First-principles data

compound & symmetry & system & theory & remark & result & measured \\
\hline
TiTaO$_4$ & P$\bar{4}$m2 & - & r2SCAN meta-GGA & - & magnetization M 0.16 μ_B/atom & - \\
CaTi$_4$S$_8$ & R$\bar{3}$m & uniaxially strained by +1% along [11$\bar{2}$0] & GGA-PBE & - & cell volume per atom 21.4 Å³ per atom & - \\
rhombohedral nickel(III) fluoride & R$\bar{3}$c & - & SevenNet-l3i5 (machine-learned potential) & - & cell volume per atom 11.7 Å³ per atom & - \\
Zn$_3$SeTe$_2$ & I$\bar{4}$m2 & - & GW (G₀W₀@PBE) & - & theoretical bandgap energy 1.94 eV & - \\
ordered Mg$_{0.2}$Zn$_{0.8}$O & I$\bar{4}$m2 & under biaxial strain of +2% in the (110) plane & GGA-PBEsol & - & (110) out-of-plane strain -3.136 % & - \\
In$_2$Al$_2$PSb$_3$ & Pmm2 & - & MACE-MPA-0+D3(BJ) (machine-learned potential) & - & lowest ω$_{opt}$(Γ) (< 0 if imaginary) 41.90 1/cm & - \\
ordered Mg$_{0.75}$Zn$_{0.25}$O & Cmmm & - & GGA-PBEsol & - & enthalpy of formation -2.42 eV atom⁻¹ & - \\
Cu3AsSe4 & I-42m & - & DFT-LDA & doubtful: it includes the strain energy of another functional's geometry & enthalpy of formation -0.09 eV atom⁻¹ & formation enthalpy -146.3 kJ/mol (powder, 298 K, EMF) \\
ferric antimonate & Cmmm & uniaxially strained by +1.2% along [010] & HSE06 hybrid DFT & - & theoretical bandgap energy 3.19 eV & - \\
HfTiSn$_3$S$_5$Se$_5$ & P3m1 & - & PBE0 & - & theoretical direct gap E$_g$,dir 1.451 eV & - \\
strontium zirconium trioxide & Imma & applied [010]–[001] shear of +1.2% & HSE06@PBE & - & theoretical bandgap energy 5.53 eV & - \\
Na$_4$SnO$_3$ & Cc & -2.4% biaxial (100) strain at constant perpendicular cell length & GLLB-SC & - & harmonic average of the effective mass of holes over crystal directions 2.138 mₑ & - \\